We ran r²SCAN on the (10-11) surface plane of Ti$_{2}$CSb [P6$_{3}$/mmc] and found that its surface energy σ is 1.4 J/m².
When K2Ti3O7 [P21/m] is calculated with G₀W₀@r2SCAN, the calculated smallest vertical QP gap minus fundamental QP gap (G₀W₀ without e–h interaction) is 0.06 eV.
When farringtonite (tribasic magnesium phosphate) is calculated with HSE, the cell volume per atom is 12 A^3/atom. As measured, Mg3(PO4)2 (P21/c) has a volume of 12.18 Å³/atom (diffraction).
When the (2 1 0) surface plane of ZrPtZn [Pnma] is calculated with r²SCAN (remark: on (210), with the saddle 0.74 eV below the gas), the activation barrier E$_{a}$ for dissociative adsorption of H$_{2}$O(g) calculated with the r2SCAN functional is 0.00 eV.
We ran r²SCAN on FeCo$_{2}$Pb$_{3}$ [Pmma] (remark: 34% if the elements aren't told apart) and found that its proportion of the equilibrium particle surface occupied by the dominant facet type is 26 %.
We ran r²SCAN on yttrium heptatantalate [P-6c2] and found that its self-trapped hole level depth is 1.99 eV and its E$_{ST}$ (hole) is 0.735 eV.
When Ag$_{2}$InAlO$_{4}$ [P-3m1] is calculated with r²SCAN, the ρ is 6.82 g/cc, the decomposition energy ΔE$_{d}$ (compound minus competing phases) is 96 meV atom⁻¹ and the cohesive energy per atom is 4.50 eV per atom.
When B2 FeCo is calculated with OFR2, the ρ is 8.56 g/cc and the DOS(E$_{F}$) is 0.63 per eV per atom. Measurements on FeCo (Pm-3m) find a density of 8.2 g/cm³ (wairauite).
When a neutral O vacancy (V$_{\mathrm{O}}$) in SnIrO$_{4}$ [Cmmm] is calculated with r²SCAN, the total magnetic moment difference (cell with one vacancy minus perfect cell) is 0.92 Bohr magnetons.
When ZnMoTeO$_{6}$ [P2$_{1}$2$_{1}$2] (scheme: MBD-FI, parts: layers) is calculated with HSE06+TS (on r2SCAN+D4's structures), the exfoliation energy per unit area (HSE06+TS-vdW) is 31.0 meV Å⁻².
We ran r²SCAN on rock-salt tantalum(IV) carbide (spin-paired calculation) and found that its formation enthalpy is -0.7 eV per atom. As measured, TaC (Fm-3m) has a formation enthalpy of -144.1 kJ/mol (298 K).
When Sm2ErSi2 [P4/mbm] is calculated with r²SCAN, the cell volume per atom is 24 A^3/atom.